First-principles data

crystal  space group  case  method  remark  result  measured
MnZnF4  Pnc2, orthorhombic  -  DFT-PBEsol  not the ground state; doubtful  hole eff. mass (directional harmonic avg.) 3.276 m₀  -
Ti3CoNi2Si3  P3m1, trigonal  -  DFT-PBEsol  -  ΔEf -0.38 eV atom⁻¹  -
Y5PAs4  Immm  -  DFT-PBEsol  -  V/N 23.4 Å³/atom  -
BaNpO3  Pm-3m  -  DFT-HSE06  -  largest atomic spin magnetic moment 2.586 μB  -
RuRhCo2Al4  I4/mmm, tetragonal  -  DFT-HSE06  -  elastic tensor component C33 402.0 GPa; elastic tensor component C44 142.2 GPa; ν (Hill average) 0.225; longitudinal wave velocity of the polycrystalline aggregate 7.386 km s⁻¹; S-wave velocity of the polycrystalline material 4.402 km s⁻¹; θD from elastic constants 631.0 K  -
Hf5S2Se4Te4  P3m1  -  HSE06+D3(BJ)  -  mean density of states in a window of roughly ±0.4 eV centred on EF 0.135 states/eV per atom  -
Hg2ZnTe3  P-3m1, trigonal  -  DFT-PBEsol  -  ΔEf -0.10 eV atom⁻¹  -
Ti2CoAl4  Cm, monoclinic  -  PET-OMat-S (machine-learned potential)  -  V/N 15.1 Å³/atom  -
NbNi3  Pmmn  +2.25% shear strain between [010] and [100]  MACE-MPA-0 (machine-learned potential)  -  ΔE vs. the undeformed cell 1.567 meV atom⁻¹; shear stress σs 1.785 GPa  -
Ti2Mo2Ru  I4/mmm  -  mBEEF  -  ΔEf -0.48 eV atom⁻¹  -
TaAg6Al5  Cmmm  -  DFT-HSE06  -  calculated electronic band gap 0.00 eV  -
Mg4Sc5Ni  P4/mmm, tetragonal  [001] axis strained uniaxially by +2%  MACE-MPA-0 (machine-learned potential)  -  V/N 22.3 Å³/atom  -
Rb4Ta3NbO12  Im-3m  -  SevenNet-0 (machine-learned potential)  -  lowest q = 0 optical phonon frequency ν_opt (minus sign if imaginary) -177.4 cm-1  -
Ca2PdH4  I4/mmm, tetragonal  -  DFT-PBEsol  -  electron effective mass m* 0.20 m₀  -
HfCd  P4/nmm, tetragonal  -  DFT-r2SCAN  -  ΔEf -0.09 eV atom⁻¹  -
Al2Zr2Se3S3  Pm, monoclinic  -  DFT-r2SCAN  -  V/N 21.3 Å³/atom  -
Pt2Se3  R-3m, rhombohedral  -  BEEF-vdW  -  mean density of states in a window of roughly ±0.2 eV centred on EF 0.264 states/eV per atom  -
Sr2MgAl7  P-4m2, tetragonal  -  DFT-r2SCAN  -  bulk modulus 55 GPa  -
mercurous iodide  P6_3mc, hexagonal  0.5 GPa  HSE06+D3(BJ)  -  calculated electronic band gap 0.00 eV  HgI (I4/mmm): band gap = 2.37 eV (at 300 K, by optical absorption, on a single crystal)
W2Mo2Se3Te5  Cm, monoclinic  4 GPa  r²SCAN+rVV10  -  hole eff. mass (directional harmonic avg.) 1.058 m₀  -
NdScAs  I4/mmm, tetragonal  -  DFT-r2SCAN  doubtful: the cell isn't fully relaxed  mean density of states in a window of roughly ±0.2 eV centred on EF 1.049 states/eV per atom; DOS spin polarization near EF 74.57 %; largest atomic spin magnetic moment 3.232 μB  -
SrBiFeSnO6  R3, rhombohedral  -  LDA+U  not the ground state  largest atomic spin magnetic moment 4.101 μB  -
GdCoSn2  Cmmm, orthorhombic  -  DFT-r2SCAN  -  mean density of states in a window of roughly ±0.2 eV centred on EF 0.512 states/eV per atom; DOS spin polarization near EF 1.27 %; largest atomic spin magnetic moment 6.827 μB  -
Cs3CuGe4  Pmmn, orthorhombic  -  DFT-PBEsol  -  S-wave velocity of the polycrystalline material 1.453 km s⁻¹; θD from elastic constants 148.6 K  -